Formula; Space group; Case; experimental value; Method; Remark; Result
chalcopyrite LiInTe2; I-42d, #122; -; -; DFT (PBEsol); -; enthalpy of formation -0.58 eV atom⁻¹
RbN3; P4/mmm, #123; -; -; DFT (PBEsol); -; "elastic modulus C13 11.21 GPa; elastic modulus C33 70.92 GPa; elastic modulus C44 0.89 GPa; Poisson's ratio (Voigt–Reuss–Hill average) 0.375"
RuMo; P-6m2, #187; -; -; r2SCAN meta-GGA; -; volume per atom 14.6 Å3/atom
RbBiS2; R-3m, #166; -; -; PET-MAD-S 1.6 (machine-learned potential); -; volume per atom 29.0 Å3/atom
Cd4Te3S; Cm, #8; -; -; DFT (PBEsol); -; CBM effective mass 0.06 m₀
AgGaTe2; I-42d, #122; -; band gap = 1.15 eV; HSE06@PBE; -; calculated band-gap energy 1.10 eV
Li3Au; Fm-3m, #225; under uniaxial strain of +3% in the [001] direction; -; WC; -; calculated band-gap energy 0.00 eV
AuAg2In; P-6m2, #187; -; -; DFT-LDA; doubtful; "electronic density of states near the Fermi level (within about 0.2 eV) 0.309 states/eV per atom; ⟨vF⟩ 8.760 10⁵ m/s"
BaCd2Sb2; P-3m1, #164; -; -; PET-OMAD-S (machine-learned potential); without LO-TO splitting; maximum zone-center phonon frequency (no LO-TO splitting) 137 cm^-1
D022 NbAl3; I4/mmm; at 5 GPa; -; r2SCAN meta-GGA; -; electronic density of states near the Fermi level (within about 0.2 eV) 0.110 states/eV per atom
KLuS2; R-3m; -; -; DFT (PBEsol); -; "directionally averaged hole effective mass (harmonic mean) 0.475 m₀; G_VRH 32.33 GPa; E_VRH 79.53 GPa; elastic modulus C11 101.0 GPa; elastic modulus C12 25.31 GPa"
rock-salt SrS; -; -; -; PBE+D3; -; directionally averaged hole effective mass (harmonic mean) 0.525 m₀
GeSiC2; P-4m2, #115; -; -; GW (G0W0@PBEsol); -; calculated minimum direct energy gap 2.597 eV
cubic CdTe; F-43m, #216; (001) in-plane biaxial strain of -1.5%; unstrained CdTe (F-43m): volume = 34.01 Å³/atom (diffraction); revPBE+D3(BJ); -; volume per atom 33.9 Å3/atom
cubic Li3Bi; Fm-3m, #225; -; -; DFT-LDA; -; volume per atom 17.5 Å3/atom
AlB2-type VB2; -; -; resistivity = 16 μΩ cm; DFT (PBEsol); -; ρ(300 K) 7.6 μΩ·cm
GeSi3; P3m1, #156; -; -; r2SCAN meta-GGA; -; CBM effective mass 0.28 m₀
Tl3TaO4; I-43m, #217; -; -; DFT (PBEsol); -; CBM effective mass 0.44 m₀
antifluorite Li2Te; Fm-3m; -1.2% uniaxial strain along [111]; -; GLLB-SC; -; CBM effective mass 0.36 m₀
rhombohedral Sb; R-3m; -; -; DFT (PBEsol); -; "unscreened plasma frequency along c 2.001 eV; bulk resistivity × MFP, c direction 94.98 10⁻¹⁶ Ω m²"
B1 AgCl; -; at 6 GPa; "AgCl (Fm-3m) at ambient pressure: C11 = 60 GPa (single crystal, 298 K), C44 = 6.25 GPa (single crystal, 293 K, ultrasonic); AgCl (cubic, Fm-3m) at ambient pressure: C12 = 36.1 GPa (single crystal, 298 K)"; PET-OMAD-S (machine-learned potential); -; "elastic modulus C11 127.7 GPa; elastic modulus C12 58.10 GPa; elastic modulus C44 -0.21 GPa"
CsCdH3; Pm-3m, #221; -; -; r2SCAN meta-GGA; -; electronic density of states near the Fermi level (within about 0.2 eV) 0.052 states/eV per atom
In4SbN3; P-43m; -; -; DFT (PBEsol); -; calculated band-gap energy 0.00 eV
δ-TiN; -; -; volume = 9.51 Å³/atom (diffraction); DFT (PBEsol); -; volume per atom 9.3 Å3/atom
zinc-blende MgTe; -; -; -; PET-OMAD-S (machine-learned potential); -; "Poisson's ratio (Voigt–Reuss–Hill average) 0.397; longitudinal wave velocity of the polycrystalline aggregate 3.728 km s⁻¹; polycrystalline transverse sound velocity 1.544 km s⁻¹; Debye characteristic temperature from elastic data 161.6 K"
La2O2Te; I4/mmm; +1.5% biaxial strain in the (001) plane; -; DFT (PBEsol); -; out-of-plane strain ε⊥ for the (001) orientation -1.229 %
stishovite (SiO2); P42/mnm, #136; -; -; DFT-LDA; -; relative energy E_rel (reference: P3121 structure) 4.88 meV/atom
NiAs-type ScTe; P63/mmc; -; -; DFT (PBEsol); -; "elastic modulus C13 65.17 GPa; elastic modulus C33 111.8 GPa; elastic modulus C44 68.44 GPa; Poisson's ratio (Voigt–Reuss–Hill average) 0.276; longitudinal wave velocity of the polycrystalline aggregate 4.536 km s⁻¹; polycrystalline transverse sound velocity 2.522 km s⁻¹"
MoP; P-6m2; -; volume = 14.35 Å³/atom (diffraction); PET-OMAD-S (machine-learned potential); -; volume per atom 14.1 Å3/atom
rock-salt CaS; -; (001) in-plane biaxial strain of -1.5%; -; GLLB-SC; -; directionally averaged hole effective mass (harmonic mean) 0.580 m₀
TiWAl2; P4/mmm; -; -; DFT (PBE); -; "electronic density of states near the Fermi level (within about 0.2 eV) 0.691 states/eV per atom; ⟨vF⟩ 3.322 10⁵ m/s"
RhNiAl2; P4/mmm; -; -; r2SCAN meta-GGA; -; "lowest optical phonon frequency at Γ (imaginary shown as negative) 157.1 cm^-1; basal-plane ρe-ph at room temperature 8.738 μΩ·cm; c-axis resistivity due to electron-phonon scattering at room temperature 11.37 μΩ·cm; dimensionless electron–phonon coupling λel-ph 0.272; conduction-electron mean free path at room temperature 19.16 nm"